rhombohedral ordered AlP0.75As0.25 (R-3m, No. 166)
functional: RPBE
average volume per atom: 17 Å^3/atom

half-Heusler BiNiLu
functional: rev-vdW-DF2
average volume per atom: 22 Å^3/atom

NaCdP (P63mc)
functional: BLYP
average volume per atom: 28 Å^3/atom

trigonal AlBN2 (P3m1, No. 156)
functional: PBE+D3(BJ)
average volume per atom: 12 Å^3/atom

rutile TiO2 (P4_2/mnm, No. 136), +4.5% uniaxial strain parallel to [110]
functional: MACE-MPA-0 (machine-learned potential)
average volume per atom: 11 Å^3/atom
lab value: unstrained TiO2 (P42/mnm): volume 10.39 Å³/atom (diffraction)

NiCu7 (Cmmm)
functional: PBE
average volume per atom: 12 Å^3/atom

rhombohedral ordered Ge0.2Si0.8C (R3m, No. 160)
functional: PET-OMAD-S (machine-learned potential)
average volume per atom: 11 Å^3/atom

rhombohedral MgCuSe2 (R3m, No. 160), -1% uniaxial strain parallel to [0001]
functional: RPBE
average volume per atom: 26 Å^3/atom

Pb2ZnSeTe2 (P3m1)
functional: r2SCAN
average volume per atom: 31 Å^3/atom

CoAl3 (P42/mnm)
functional: PBE
average volume per atom: 15 Å^3/atom

BiAlO3 (C2/m)
functional: SevenNet-0 (machine-learned potential)
average volume per atom: 13 Å^3/atom

tetragonal Ta4BC (P4/mcc, No. 124)
functional: PBEsol
average volume per atom: 13 Å^3/atom

trigonal MnAuCs2Cl6 (P-3m1, No. 164)
functional: PBE
average volume per atom: 30 Å^3/atom

monoclinic Hf2WSiO8 (Pm, No. 6), at 4.5 GPa
functional: r2SCAN
average volume per atom: 11 Å^3/atom

rhombohedral GaLaO3 (R-3c, No. 167), R-3c starting geometry
functional: MACE-MPA-0+D3(BJ) (machine-learned potential)
average volume per atom: 12 Å^3/atom
lab value: volume 11.91 Å³/atom (diffraction)

tetragonal Ti2BiLiO6 (P4/mmm, No. 123)
functional: PBE
average volume per atom: 12 Å^3/atom

tetragonal ordered SrPd2AsSb0.5P0.5 (P4mm, No. 99)
functional: PBE
average volume per atom: 21 Å^3/atom

Zr2TiVSi4 (Pmm2), at 9 GPa
functional: MACE-MPA-0 (machine-learned potential)
average volume per atom: 15 Å^3/atom

monoclinic Si4CSn3 (Pm, No. 6)
functional: LDA
average volume per atom: 21 Å^3/atom

hexagonal BiGaCu6 (P-6m2, No. 187), under biaxial strain of +0.5% in the (0001) plane
functional: PET-OMat-S (machine-learned potential)
average volume per atom: 15 Å^3/atom

tetragonal RuWN (P4/nmm, No. 129), +1.2% uniaxial strain parallel to [100]
functional: r2SCAN
average volume per atom: 12 Å^3/atom

tetragonal ordered Mg2Si0.5Ge0.5 (P4/mmm, No. 123), +3% uniaxial strain parallel to [100]
functional: PET-MAD-S 1.6+D3(BJ) (machine-learned potential)
average volume per atom: 21 Å^3/atom

YLuSc2O6 (I-42m)
functional: PBE
average volume per atom: 12 Å^3/atom

WO3 (P4/nmm)
functional: PBEsol
average volume per atom: 14 Å^3/atom
lab value: volume 13.83 Å³/atom (diffraction)

orthorhombic Sn8AuPd (C222, No. 21), under biaxial strain of -1.5% in the (001) plane
functional: r2SCAN
average volume per atom: 24 Å^3/atom

rhombohedral La2NP (R-3m, No. 166), under biaxial strain of -3% in the (0001) plane
functional: vdW-DF2
average volume per atom: 24 Å^3/atom

trigonal ordered Cd0.5Zn0.5O (P3m1, No. 156), -2% uniaxial strain parallel to [0001]
functional: PET-OMat-S+D3(BJ) (machine-learned potential)
average volume per atom: 14 Å^3/atom

PdNiIn (P4/nmm)
functional: SevenNet-0 (machine-learned potential)
average volume per atom: 16 Å^3/atom

tetragonal Mn2YGe2C (P4/mmm, No. 123)
functional: PBE
average volume per atom: 14 Å^3/atom

rhombohedral LaRbS2 (R-3m, No. 166)
functional: r2SCAN
average volume per atom: 31 Å^3/atom
lab value: volume 30.54 Å³/atom (293 K, diffraction)

tetragonal WHfO5 (I4mm, No. 107), at 6 GPa
functional: MACE-MPA-0 (machine-learned potential)
average volume per atom: 19 Å^3/atom

antiperovskite MgCNi3
functional: PBE
average volume per atom: 11 Å^3/atom